At the r²SCAN level, nickel (Ni) shows a volume per atom of 10.5 Å3/atom. In the lab, it shows a volume of 10.94 Å³/atom (diffraction). At the r²SCAN level, orthorhombic iridium monosilicide (at 5 GPa) shows a volume per atom of 13.9 Å3/atom. Experiment gives IrSi (Pnma) at ambient pressure a volume of 13.99 Å³/atom (diffraction). At the PET-OMAD-S (machine-learned potential) level, Ge4C in C2/m shows a volume per atom of 17.8 Å3/atom. According to GGA-PBE, CaRuO2Se in P4/mmm, #123 has a volume per atom of 16.3 Å3/atom. According to GFN1-xTB (tight binding), Sn3SiGe4 in P-43m, #215 (+1.6% biaxial strain in the (001) plane) has a volume per atom of 27.0 Å3/atom. According to MACE-MPA-0 (machine-learned potential), Sn2GeSiO8 in I-4, #82 has a volume per atom of 10.4 Å3/atom. According to PET-OMat-S (machine-learned potential), TaGe in F-43m, #216 has a volume per atom of 24.9 Å3/atom. According to r2SCAN+rVV10, CoNiSi4 in P4/mmm, #123 has a volume per atom of 12.6 Å3/atom. According to SevenNet-0 (machine-learned potential), CdZnSnO4 in Pmma (+0.8% biaxial strain in the (001) plane) has a volume per atom of 13.5 Å3/atom. At the rev-vdW-DF2 level, HfTiSe2Te2 in P3m1, #156 (-0.5% biaxial strain in the (0001) plane) shows a volume per atom of 26.3 Å3/atom. According to r²SCAN, V6SiAs in Pm-3, #200 (-0.5% uniaxial strain along [001]) has a volume per atom of 12.9 Å3/atom. According to LDA, FeB-type zirconium monogermanide has a volume per atom of 17.9 Å3/atom.